Simulation summary

RbPuCO5 [P63/mmc] was studied in MACE-MPA-0 (machine-learned potential), where its volume equals 16 Å³ per atom.
Within HSE12s, ZrTaVMoS8 [Pmm2] is found to have a largest spin moment on one atom of 1.139 μB.
Within HSE06, LuBiC3N6 [R3] (ε_biax = +2% in the (0001) plane) is found to have a strain normal to the (0001) plane of -1.236 %.
Within PBEsol, InGa3PSb3 [Amm2] (ε_biax = +1.5% in the (100) plane) is found to have a volume of 28 Å³ per atom.
Within r2SCAN, BaCuCrF6 [C2] is found to have a magnetic moment of 0.3 μB per atom.
Within PET-MAD-S 1.6 (machine-learned potential), La2YSbP [Pmc21] is found to have a formation energy of -1.3 eV per atom.
the magnesium mercury zinc telluride MgHg2Zn3Te6 [P3m1] was studied in mTASK, where its theoretical smallest direct gap equals 1.233 eV.
La2Zn5Al3 [P-4m2] (at 4.5 GPa) was studied in MACE-MPA-0 (machine-learned potential), where its volume equals 19 Å³ per atom.
As measured, unstrained BaAl2O4 (P63) has a band gap of 5.8 eV (approximate). BaAl2O4 [P6322] (-1.2% uniaxial strain along [0001]) was studied in HSE06, where its theoretical band gap equals 5.6 eV.
Within r2SCAN, Ca2USb2O10 [C2/m] is found to have a formation energy of -2.4 eV per atom.
Measurements on CuS (P63/mmc) find a volume of 16.82 Å³/atom (55 K, diffraction). CuS [C2/c] was studied in r2SCAN, where its volume equals 16 Å³ per atom.
Within rev-vdW-DF2, Al6Te2Se3S [P3m1] (ε_biax = -2% in the (0001) plane) is found to have a volume of 26 Å³ per atom.
MgPd5Hg2 [I4/mmm] was studied in PBEsol, where its volume equals 16 Å³ per atom.
Within r2SCAN, the gold copper tin telluride Au2CuSnTe4 [I-42m] is found to have a formation energy of -0.1 eV per atom.
Within r2SCAN, Pb2Cd3SeTe4 [I4mm] (at 1.5 gigapascals) is found to have a change in volume of -2.959 %.
Within optB88-vdW, Mo2CrNbN4 [P-3m1] is found to have a volume of 10 Å³ per atom.